Computed values

With r2SCAN, we obtain for Fe2CoGa (space group F-43m) a volume of 11.8 Å³ per atom. In experiments on Fe2CoGa (Fm-3m), the volume is 11.99 Å³/atom (diffraction).

With LDA, we obtain for Mn₂Ta (space group #194) a lattice constant a of 4.706 Å and a lattice constant c of 7.731 Å. Experimentally, it has a = 4.864, c = 7.943 Å (C14).

Calculations on PdH (space group Fm-3m) with r2SCAN yield a formation energy of -0.06 eV per atom.

Calculations on Ga₃Rh (space group #136) with HSE06+D3 yield a formation energy of -0.57 eV per atom. Measurements on Ga3Rh (P42/mnm) find a formation enthalpy of -179 kJ/mol (by direct synthesis calorimetry).

With optB86b-vdW, we obtain for BaMn2P2 (space group I4/mmm) a formation energy of -0.83 eV per atom.

Calculations on rhombohedral CrBr₃ with PBE0 yield a lattice constant a of 6.401 Å and a lattice constant c of 21.110 Å. Experimentally, it has a = 6.308 Å (BiI3 type).

With rev-vdW-DF2, we obtain for B4C (space group Cm) an isotropic shear modulus of 198 GPa, an isotropic Young's modulus of 466 GPa and an isotropic Poisson's ratio of 0.176. In experiments on B4C (R-3m), the shear modulus is 188 GPa (ceramic, hot pressed), the Young's modulus is 450 GPa (technical ceramic) and the Poisson's ratio is 0.164 (polycrystal, from ultrasonic wave speeds).

Calculations on Y3Fe5O12 (space group Ia-3d) with HSE06+D3 yield a bulk modulus of 173 GPa. When Y3Fe5O12 (Ia-3d) is measured, the bulk modulus is 163.97 GPa (garnet, cubic, 293 K, adiabatic, from single-crystal elastic constants, ultrasonic pulse).